Computed values

BiSb2S3 in P3m1, #156
functional: PBE+D3(BJ)
cell volume per atom: 25 Å^3/atom

fluorite-type SnO2 in Fm-3m, at 3 GPa
functional: PET-OMat-S (machine-learned potential)
cell volume per atom: 11 Å^3/atom
observed: SnO2 (P42/mnm) at ambient pressure: volume = 11.97 Å³/atom (diffraction)